Calculated properties

Al4CuRu (I422, No. 97) by PBEsol -> volume per atom 15 Å³ per atom
Rh2Ru5 (C2/m, No. 12), (1 0 0) slab, 8.8 Å thick film by rev-vdW-DF2 -> calculated bandgap 0.0 eV
ordered SnS0.5Se1.5 (C2/m, No. 12), 2D slab, 2L by PBE+D3(BJ) -> electron affinity (EA) 5.3 eV
AlSiY (Cmcm, No. 63) by PBE -> unit-cell edge length a 4.007 Å, b lattice parameter 10.31 Å, c-axis lattice parameter 5.716 Å [experiment: a = 3.995, b = 10.298, c = 5.708 Å (diffraction, on the paper's own axes)]